Computed values

DFT-PBE predicts that vacancy-ordered double perovskite Cs2RuCl6 [Fm-3m] has a net magnetization of 0.22 μB per atom. DFT-r2SCAN gives La$_{2}$Si$_{2}$Sb [#166] a net magnetization of 0.00 μB per atom. DFT-HSE06 predicts that beta-F₆Na₂Th has an average volume per atom of 13.4 Å³/atom. DFT-r2SCAN predicts that Co$_{3}$Fe$_{3}$O$_{8}$ [#8] has an average volume per atom of 10.1 Å³/atom. r²SCAN+U predicts that NaTiSi$_{2}$O$_{6}$ [#15] has a density of 3.35 g cm⁻³ and a decomposition energy (negative if stable) of -59 meV/atom. DFT-r2SCAN predicts that BiCuSCl$_{2}$ [#36] has an average volume per atom of 22.1 Å³/atom. Measurements on BiCuSCl2 (Cmcm) find a volume of 21.81 Å³/atom (diffraction). DFT-PBE predicts that TiAl$_{2}$Si [#119] has a K$_{0}$ of 117 GPa. PET-OMAD, Reuss's bound at 300 K (on a structure that the potential relaxed and DFT didn't) gives BaZr(BO$_{3}$)$_{2}$ [#148] a MLFF Reuss bound on the bulk modulus at T = 300 K of 71 GPa. DFT-r2SCAN gives GdPd$_{2}$Au$_{2}$ [#12] a largest atomic magnetic moment of 7.05 Bohr magnetons, a net magnetization of 0.92 T, an unsigned degree of spin polarisation at E$_{F}$ of 1 % and an energy by which FM order is favored over the best competing order of 4 meV per magnetic atom. r²SCAN+U gives Ce$_{3}$BiO$_{4}$Cl$_{4}$ [#25] (remark: the magnetic order is undecided) a largest atomic magnetic moment of 0.94 Bohr magnetons, a net magnetization of 0.15 T and an energy by which FM order is favored over the best competing order of 0.0 meV per magnetic atom. DFT-PBE gives Gd6S11 [C2] a net magnetization of 0.00 μB per atom. G₀W₀@r²SCAN predicts that Ba3In2P4 [Pnnm] (start: r²SCAN) has a lowest direct QP gap from one-shot GW starting from r2SCAN of 1.23 eV and a minimum direct gap minus fundamental gap from G0W0 on top of r2SCAN of 0.00 eV. DFT-PBE gives pyrite-type NiSe$_{2}$ [#205] a K$_{0}$ of 88 GPa. r²SCAN+U predicts that MgV2O4 [Ama2] has a largest atomic magnetic moment of 1.46 Bohr magnetons, a net magnetization of 0.00 T and an energy by which FM order is favored over the best competing order of -111 meV per magnetic atom. Experiment gives MgV2O4 (tetragonally distorted spinel, I-4m2) an ordered moment of 0.47 μB (for V, neutron diffraction). HSEsol predicts that KTlHfCl$_{6}$ [#7] has a computed band gap of 4.74 eV. DFT-HSE06 gives CuMgI$_{3}$ [#21] a computed minimum direct energy gap of 3.51 eV. r²SCAN+rVV10 gives Tl$_{2}$(OH)Cl [#11] a net magnetization of 0.00 μB per atom. DFT-PBE gives Mn$_{3}$Sb [#139] a largest atomic magnetic moment of 3.05 Bohr magnetons, a net magnetization of 0.22 T, an unsigned degree of spin polarisation at E$_{F}$ of 19 % and an energy by which FM order is favored over the best competing order of -127 meV per magnetic atom. r²SCAN+rVV10 gives Be$_{2}$HCl$_{3}$ [#5] an average volume per atom of 18.3 Å³/atom. r²SCAN+rVV10 predicts that PbO [#2] has a net magnetization of 0.00 μB per atom. optB88-vdW predicts that GeTe [#62] has a density of 5.92 g cm⁻³. Experiment gives GeTe (R3m) a density of 6.14 g/cm³. DFT-r2SCAN gives Ba$_{2}$MnTiO$_{6}$ [#225] an average volume per atom of 12.3 Å³/atom. HSE06 with spin-orbit coupling gives LiAlSe2 [Pna21] an offset of the lowest direct bandgap above the fundamental bandgap (HSE06 hybrid functional with spin–orbit interaction) of 0.00 eV and a HSE06 band gap reduction due to spin-orbit coupling of 0.13 eV. DD-r²SCANH with spin-orbit coupling gives Cs$_{2}$TlSbCl$_{6}$ [#225] a bandgap difference (lowest direct − fundamental, DD-r2SCANH) of 0.00 eV. r²SCANh predicts that Ba$_{2}$H$_{3}$Cl [#164] has a computed band gap of 3.12 eV. DFT-HSE06 predicts that Y2WMoN6 [Pc] has a computed minimum direct energy gap of 2.28 eV. DFT-HSE06 predicts that Sr2Mn2BiAs3 [Imm2] has an enthalpy of formation of -0.86 eV atom⁻¹. DFT-r2SCAN predicts that quartz-type BPO$_{4}$ has an average volume per atom of 9.6 Å³/atom. As measured, BPO4 (P3121) has a volume of 9.48 Å³/atom (diffraction). r²SCAN+rVV10 gives La2PCl3 [Pn-3m] a density of 4.25 g cm⁻³, a decomposition energy (negative if stable) of 220 meV/atom and an E$_{coh}$ of 4.96 eV atom⁻¹. r²SCAN+U gives almandine garnet Fe$_{3}$Al$_{2}$Si$_{3}$O$_{12}$ an elastic shear modulus of 96 GPa and a modulus of elasticity of 245 GPa. Experimentally, it has a shear modulus of 98 GPa (garnet, 298 K) and a Young's modulus of 241.8 GPa (almandine). r²SCAN+U gives SrNiTeO$_{6}$ [#146] a net magnetization of 0.00 μB per atom. PBEsol+DMFT at 600 K gives murdochite-type Ni$_{6}$MnO$_{8}$ a magnetic-ion contribution to the states at the poorer edge of that gap of 9 %.